{"formula": "Zr₃TiIn₃Se₈", "sg": "R3̄m, no. 166", "case": "neutral antisite selenium on the zirconium sublattice (Se_Zr), 30-atom simulation cell, with respect to the elemental phases", "xc": "PET-OMAD-S (machine-learned potential)", "defect formation energy [eV]": 3.5}
{"formula": "MnFeCo₂Ni₄", "sg": "P4mm, no. 99", "case": "zinc replacing nickel (Zn_Ni) (next to 4 Co, 4 Fe and 4 Ni), substitution level 1/16", "xc": "DFT-r2SCAN", "density of states within about 0.4 eV of the Fermi level [states/eV per atom]": 0.695, "spin polarisation near the Fermi level [%]": -51.78, "net spin moment of the cell [μB]": 49, "largest spin moment on one atom [μB]": 3.561}
{"formula": "Ta₂VO₆", "sg": "P3̄1m, no. 162", "case": "(112̄0)-oriented surface, 5.2 Å thin film", "xc": "DFT-r2SCAN", "surface energy [J/m²]": 1.4}
{"formula": "Cu₂ZnGeS₂Se₂", "sg": "Fmm2, no. 42", "experimental value": "Cu2ZnGeS2Se2 (alloy, I-4): band gap = 1.69 eV (film, external quantum efficiency edge)", "xc": "AK13", "theoretical widest gap near the Fermi level [eV]": 0.711, "theoretical gap between filled and empty levels [eV]": 0.711}
{"formula": "Sr₂In", "sg": "P31m, no. 157", "case": "neutral indium interstitial (Inᵢ), 27-atom host supercell, Sr-rich regime", "xc": "DFT-r2SCAN", "defect formation energy [eV]": 0.1}
{"formula": "Ag3In", "sg": "Pmmn", "xc": "DFT-PBEsol", "density of states within about 0.4 eV of the Fermi level [states/eV per atom]": 0.289}
{"formula": "H₃OBr", "case": "neutral vacant hydrogen site (Va_H) in a sheet, 35 atoms per supercell", "xc": "HISS", "remark": "doubtful", "ionization potential [eV]": 8.4}
{"formula": "CsInF₃", "sg": "R3̄, no. 148", "xc": "N12", "remark": "doubtful", "mean electron mass [electron masses]": 0.74}